Computed values

[optB86b-vdW] Mo3In (space group Cmmm), on the lattice of Nb3In: D(E) averaged from about 0.2 eV below to about 0.2 eV above E_F = 0.771 states/eV per atom, mean Fermi velocity ⟨v_F⟩ = 4.451 10⁵ m/s
[DFT-r2SCAN] δ′-NbN (space group P63/mmc): D(E) averaged from about 0.2 eV below to about 0.2 eV above E_F = 0.180 states/eV per atom, mean Fermi velocity ⟨v_F⟩ = 4.548 10⁵ m/s, Hill-averaged shear modulus G_H = 212.8 GPa, Young's modulus (Voigt–Reuss–Hill average) = 526.7 GPa, elastic stiffness c11 = 618.5 GPa, elastic stiffness c12 = 224.5 GPa [expt.: NbN (hexagonal epsilon-NbN, P63/mmc): shear modulus = 200.5 GPa (ceramic, 300 K, ultrasonic interferometry); NbN (ε, hexagonal, P63/mmc): Young's modulus = 480 GPa]
[rev-vdW-DF2] rock-salt ZrC, -1% uniaxial strain along [111]: D(E) averaged from about 0.2 eV below to about 0.2 eV above E_F = 0.151 states/eV per atom, mean Fermi velocity ⟨v_F⟩ = 5.509 10⁵ m/s, strain energy = 1.557 meV atom⁻¹, σ_uniaxial (tensile > 0) = -3.859 GPa
[OFR2] CoB2 (space group P63/mmc), on the lattice of RuB2: D(E) averaged from about 0.2 eV below to about 0.2 eV above E_F = 0.658 states/eV per atom
[DFT-r2SCAN] SrCuSb (space group P-6m2), on the lattice of SrPtSb: D(E) averaged from about 0.2 eV below to about 0.2 eV above E_F = 0.177 states/eV per atom, mean Fermi velocity ⟨v_F⟩ = 3.515 10⁵ m/s, direction-averaged Drude plasma frequency = 1.517 eV, ω_p (basal plane) = 1.672 eV, bare c-axis plasma frequency ω_p,c = 1.146 eV, direction-averaged ρλ = 93.94 10⁻¹⁶ Ω m²
[DFT-HSE06] Si2GeSn (space group P3m1), -3% biaxial strain in the (10-10) plane: D(E) averaged from about 0.2 eV below to about 0.2 eV above E_F = 0.066 states/eV per atom
[DFT-PBEsol] TiNbO4 (space group I-4m2), +1% uniaxial strain along [001]: D(E) averaged from about 0.2 eV below to about 0.2 eV above E_F = 0.620 states/eV per atom, spin polarisation near the Fermi level = 58.79 %, largest local spin magnetic moment μ_spin = 0.353 Bohr magnetons, strain energy = 0.256 meV atom⁻¹, σ_uniaxial (tensile > 0) = 0.757 GPa
[DFT-r2SCAN] Ru2GeSb (space group Pmc21): D(E) averaged from about 0.2 eV below to about 0.2 eV above E_F = 0.319 states/eV per atom
[optB88-vdW] Pd3Sn (space group Pmmn): D(E) averaged from about 0.2 eV below to about 0.2 eV above E_F = 0.388 states/eV per atom
[DFT-PBEsol] Pt2AgGa2 (space group P-3m1), on the lattice of Pt2ZnGa2: D(E) averaged from about 0.2 eV below to about 0.2 eV above E_F = 0.321 states/eV per atom
[DFT (LDA)] cubic CaFeO3: D(E) averaged from about 0.2 eV below to about 0.2 eV above E_F = 0.241 states/eV per atom, spin polarisation near the Fermi level = -35.43 %, largest local spin magnetic moment μ_spin = 2.584 Bohr magnetons [expt.: CaFeO3 (Pnma): ordered moment = 3.5 μB (for Fe, the larger of two Fe moments, in a spiral model, at 15 K, by neutron diffraction, on a powder)]
[DFT-PBEsol] Ge3S2Se3Te (space group P3m1): D(E) averaged from about 0.2 eV below to about 0.2 eV above E_F = 0.327 states/eV per atom